Calculated properties

Ni₃La₇ (P6₃mc, #186); r2SCAN meta-GGA; dω/dP of the highest-frequency phonon: 2.5 cm-1/GPa; Grüneisen constant of the highest-frequency vibration: 0.80; smallest Gruneisen parameter of phonon modes at 50 cm-1 and above: 0.1; bulk modulus of elasticity: 41 GPa
Ca₉O₂F₁₄ (P3̄, #147); r2SCAN meta-GGA; dω/dP of the highest-frequency phonon: 6.6 cm-1/GPa; Grüneisen constant of the highest-frequency vibration: 1.01; smallest Gruneisen parameter of phonon modes at 50 cm-1 and above: 0.2; bulk modulus of elasticity: 81 GPa
TlCuPO4 (C2/c); r2SCAN meta-GGA; dω/dP of the highest-frequency phonon: 5.9 cm-1/GPa; Grüneisen constant of the highest-frequency vibration: 0.12; smallest Gruneisen parameter of phonon modes at 50 cm-1 and above: -0.26; bulk modulus of elasticity: 24 GPa
rock-salt AgBr (Fm-3m); r2SCAN meta-GGA; dω/dP of the highest-frequency phonon: 7.4 cm-1/GPa; Grüneisen constant of the highest-frequency vibration: 4.10; smallest Gruneisen parameter of phonon modes at 50 cm-1 and above: 4.1; bulk modulus of elasticity: 45 GPa; vs experiment: bulk modulus 40.5 GPa
spinel Rh₂CdO₄; r2SCAN meta-GGA; dω/dP of the highest-frequency phonon: 4.8 cm-1/GPa; Grüneisen constant of the highest-frequency vibration: 1.47; smallest Gruneisen parameter of phonon modes at 50 cm-1 and above: -0.27; bulk modulus of elasticity: 189 GPa
Hf₃Sr₂S₈ (C2/m, #12); r2SCAN+rVV10; dω/dP of the highest-frequency phonon: 5.5 cm-1/GPa; Grüneisen constant of the highest-frequency vibration: 0.88; smallest Gruneisen parameter of phonon modes at 50 cm-1 and above: 0.1; bulk modulus of elasticity: 58 GPa
A15 AlMo₃ (Pm3̄n, #223); r2SCAN meta-GGA; dω/dP of the highest-frequency phonon: 2.5 cm-1/GPa; Grüneisen constant of the highest-frequency vibration: 1.65; smallest Gruneisen parameter of phonon modes at 50 cm-1 and above: 1.3; bulk modulus of elasticity: 235 GPa
Cu2InGaTe4 (I-42m); r2SCAN+rVV10; dω/dP of the highest-frequency phonon: 6.1 cm-1/GPa; Grüneisen constant of the highest-frequency vibration: 1.54; smallest Gruneisen parameter of phonon modes at 50 cm-1 and above: -0.3; bulk modulus of elasticity: 55 GPa
ZnRhF6 (R-3); r2SCAN meta-GGA; dω/dP of the highest-frequency phonon: 2.4 cm-1/GPa; Grüneisen constant of the highest-frequency vibration: 0.14; smallest Gruneisen parameter of phonon modes at 50 cm-1 and above: -0.2; bulk modulus of elasticity: 35 GPa
SrBPO5 (P3121); r2SCAN meta-GGA; dω/dP of the highest-frequency phonon: 5.0 cm-1/GPa; Grüneisen constant of the highest-frequency vibration: 0.40; smallest Gruneisen parameter of phonon modes at 50 cm-1 and above: -0.5; bulk modulus of elasticity: 98 GPa
calcite-type AlBO₃; r2SCAN meta-GGA; dω/dP of the highest-frequency phonon: 3.8 cm-1/GPa; Grüneisen constant of the highest-frequency vibration: 0.66; smallest Gruneisen parameter of phonon modes at 50 cm-1 and above: -0.08; bulk modulus of elasticity: 221 GPa; vs experiment: bulk modulus 207.2 GPa (synchrotron powder XRD in a diamond anvil cell at room temperature)
Cu₃Ni (Cmmm, #65); r2SCAN meta-GGA; dω/dP of the highest-frequency phonon: 3.6 cm-1/GPa; Grüneisen constant of the highest-frequency vibration: 2.34; smallest Gruneisen parameter of phonon modes at 50 cm-1 and above: 1.5; bulk modulus of elasticity: 180 GPa
LaVGe3 (P63/mmc); r2SCAN meta-GGA; dω/dP of the highest-frequency phonon: 5.6 cm-1/GPa; Grüneisen constant of the highest-frequency vibration: 1.78; smallest Gruneisen parameter of phonon modes at 50 cm-1 and above: 0.8; bulk modulus of elasticity: 88 GPa
Y4MnS7 (Cm); r2SCAN meta-GGA; dω/dP of the highest-frequency phonon: 5.3 cm-1/GPa; Grüneisen constant of the highest-frequency vibration: 1.24; smallest Gruneisen parameter of phonon modes at 50 cm-1 and above: 1.07; bulk modulus of elasticity: 77 GPa
Ti₂Mg₃O₇ (Cmc2₁, #36); r2SCAN meta-GGA; dω/dP of the highest-frequency phonon: 4.2 cm-1/GPa; Grüneisen constant of the highest-frequency vibration: 0.91; bulk modulus of elasticity: 170 GPa
thiospinel Ni2CoS4 (Fd-3m); r2SCAN meta-GGA; dω/dP of the highest-frequency phonon: 7.0 cm-1/GPa; Grüneisen constant of the highest-frequency vibration: 1.61; smallest Gruneisen parameter of phonon modes at 50 cm-1 and above: 0.5; bulk modulus of elasticity: 87 GPa